{"compound": "HgCuBr2", "space_group": "P-4m2", "method": "PBE+D3(BJ)", "lowest zone-centre optic mode frequency (negative when imaginary) [1/cm]": -74.19}
{"compound": "AgGe₂O₆Sc", "space_group": "R-3, no. 148", "method": "PW91", "electron effective mass m* [m0]": 0.42}
{"compound": "Ag₉AuIn₂", "space_group": "P4/mmm, no. 123", "system": "-2.4% biaxial strain in the (100) plane", "method": "DFT-LDA", "calculated band gap [eV]": 0.0}
{"compound": "O₆Sn₂TaTi", "space_group": "Pmm2, no. 25", "system": "+2% biaxial strain in the (001) plane", "method": "r2SCAN meta-GGA", "average DOS within approximately ±0.2 eV of the Fermi level [states/eV per atom]": 0.343, "E_strained − E_unstrained [meV per atom]": 6.248, "average in-plane stress (tensile positive) [GPa]": 4.034}
{"compound": "MoN", "space_group": "P6₃/mmc, no. 194", "method": "SevenNet-0 (machine-learned potential)", "mean atomic volume [Å³/atom]": 10, "expt.": "MoN (P63mc): volume 10.01 Å³/atom (diffraction)"}
{"compound": "Al₄LaTi", "space_group": "P6/mmm, no. 191", "system": "+3% uniaxial strain along [11-20]", "method": "DFT (PBEsol)", "average DOS within approximately ±0.2 eV of the Fermi level [states/eV per atom]": 0.649, "E_strained − E_unstrained [meV per atom]": 7.394, "σ (uniaxial, tension positive) [GPa]": 3.942}
{"compound": "GeO₄Si", "space_group": "Cmmm, no. 65", "system": "+2% uniaxial strain along [010]", "method": "DFT (PBEsol)", "calculated band gap [eV]": 2.9}
{"compound": "SeSn", "space_group": "P6₃mc, no. 186", "method": "GW (G0W0 from PBE)", "calculated band gap [eV]": 0.9, "expt.": "SeSn (orthorhombic Pnma layered): band gap 0.83 eV (295 K, near-infrared absorption spectroscopy)"}
{"compound": "Co3Pt", "space_group": "Pm-3m", "method": "DFT (PBEsol)", "formation energy [eV/atom]": 0.0}
{"compound": "AlLa₂O₆Sc", "space_group": "P4/mmm, no. 123", "method": "DFT (PBE)", "cell length a [angstrom]": 3.973, "length of lattice vector c [angstrom]": 7.816, "density [g/cm^3]": 6.001, "average nearest-neighbor distance [angstrom]": 2.092}
{"compound": "SeTeZn₂", "space_group": "R3m, no. 160", "method": "DFT-LDA", "mean atomic volume [Å³/atom]": 24}
{"compound": "TaV", "space_group": "Cmmm", "method": "DFT (PBE)", "calculated band gap [eV]": 0.0}
{"compound": "Ti3ReS8", "space_group": "P-6m2", "system": "on the lattice of Mo3ReS8", "method": "PBE+D3(BJ)", "remark": "doubtful", "average DOS within approximately ±0.4 eV of the Fermi level [states/eV per atom]": 0.424, "electron spin polarization in an energy window around EF [%]": 4.27}
{"compound": "NbNi₂Sc", "space_group": "Pm, no. 6", "method": "DFT (PBEsol)", "average DOS within approximately ±0.2 eV of the Fermi level [states/eV per atom]": 0.738, "avg. Fermi velocity vF [10⁵ m/s]": 2.055}
{"compound": "AlC₂Ta₃ MAX phase", "system": "+2% uniaxial strain along [0001]", "method": "r2SCAN meta-GGA", "average DOS within approximately ±0.4 eV of the Fermi level [states/eV per atom]": 0.164, "E_strained − E_unstrained [meV per atom]": 5.251, "σ (uniaxial, tension positive) [GPa]": 6.559}
{"compound": "2H-AgCoO₂", "method": "DFT (PBE)", "remark": "without LO-TO splitting", "top zone-centre optical mode [1/cm]": 613}